WC predicts that Co1 Si1 Ti1 [No. 62] has a density of electronic states g(E) within roughly 0.4 eV on either side of the Fermi level of 0.769 states/eV per atom. PBEsol+U predicts that Cd1 Mg1 O3 Zn1 [No. 8] ([010], [001] shear strain component = +4.5%) has a theoretical direct band gap of 1.099 eV. PET-MAD-S 1.6 (machine-learned potential) predicts that InGa2P3 [P3m1] (on the lattice of InGa2As3) has a modulus of rigidity (Hill average) of 38.08 GPa, a Young's modulus (Voigt–Reuss–Hill average) of 88.99 GPa, a single-crystal elastic constant C11 of 98.33 GPa, a single-crystal elastic constant C12 of 20.17 GPa, a single-crystal elastic constant C13 of 13.46 GPa and a single-crystal elastic constant C33 of 111.9 GPa. PBE+D3 predicts that orthorhombic ZnGeN2 ((001) biaxial strain, ε = -1%) has an effective mass of electrons of 0.18 m₀. MACE-MPA-0 (machine-learned potential) gives Fe3 Mn1 [No. 12] (-0.75% [100] uniaxial strain) a total energy per atom referenced to zero strain of 0.471 meV/atom and a uniaxial normal stress (compression negative) of -1.944 GPa. As measured, Si0.5Ge0.5 (diamond-type random alloy, Fd-3m) has a highest zone-centre phonon of 490 cm⁻¹ (film, 300 K, Raman scattering). GFN1-xTB (tight binding) predicts that 2H-Si0.5Ge0.5 (-1% [1-100] uniaxial strain) (remark: without LO-TO splitting) has a highest optical phonon frequency at Γ of 338 cm-1. r2SCAN meta-GGA gives In2Ga3Al3N8 [Pm] (-2% biaxial strain in the (001) plane) a hole eff. mass (directional harmonic avg.) of 0.668 m₀, a total energy per atom referenced to zero strain of 12.40 meV/atom and a mean in-plane stress σ_∥ (positive = tensile) of -8.303 GPa. Measurements on unstrained Ti2AlC0.5N0.5 (alloy, 211 MAX phase, P63/mmc) find a density of 4.2 g/cm³. DFT (PBE) gives Al2 C1 N1 Ti4 [No. 164] ((0001) biaxial strain, ε = +1.5%) a lattice constant a of 3.081 angstrom, a lattice parameter c of 13.55 angstrom, a mass density of 4.047 g/cm^3, a mean nearest-neighbour distance of 2.297 angstrom, a shortest C–X distance (X in the first shell) of 2.116 angstrom and a distance from C to its farthest first-shell neighbor of 2.116 angstrom.